Simulation summary

rev-vdW-DF2 gives Cl₄CuRb₂ (Cmce, orthorhombic) a spin contribution to the Cu magnetic moment of 0.43 μ_B.

vdW-DF2 gives trippkeite (As₂CuO₄) a spin contribution to the Cu magnetic moment of 0.61 μ_B.

DFT-LDA predicts that Cl₄Cs₂Cu (Pnma, orthorhombic) has a spin contribution to the Cu magnetic moment of 0.44 μ_B.

r2SCAN0 gives perovskite CuF₃K (I4/mcm, tetragonal) a spin contribution to the Cu magnetic moment of 0.84 μ_B. Experimentally, it has an ordered moment of 0.48 μB (polytype a, for Cu).

r2SCAN+D4 predicts that Ba₂Cl₂Cu₃O₄ (I4/mmm, tetragonal) has a spin contribution to the Cu magnetic moment of 0.63 μ_B. As measured, it has an ordered moment of 0.58 μB (for Cu, 5 K, neutron powder diffraction).

revTPSS gives Ba₂CuO₆Te (C2/m, monoclinic) a spin contribution to the Cu magnetic moment of 0.58 μ_B.

vdW-DF-cx predicts that tolbachite (CuCl2) (C2/m) has a spin contribution to the Cu magnetic moment of 0.46 μ_B. In experiments on CuCl2 (C2/m), the ordered moment is 0.5 μB (monoclinic layered, for Cu, 2 K, neutron powder diffraction).

BLYP gives Ba₂Cu₄O₈Y (Cmmm, orthorhombic) a spin contribution to the Cu magnetic moment of 0.00 μ_B.

revPBE+D3 gives Cu2O(SO4) (C2/m) a spin contribution to the Cu magnetic moment of 0.52 μ_B. In experiments on it, the ordered moment is 0.86 μB (monoclinic dolerophanite, for Cu, 1.5 K, neutron powder diffraction).

BLYP gives green phase BaCuO₅Tm₂ (remark: 4f moments left out) a spin contribution to the Cu magnetic moment of 0.53 μ_B.

HSEsol gives CuSiO₃·H₂O (R-3, rhombohedral) a spin contribution to the Cu magnetic moment of 0.77 μ_B.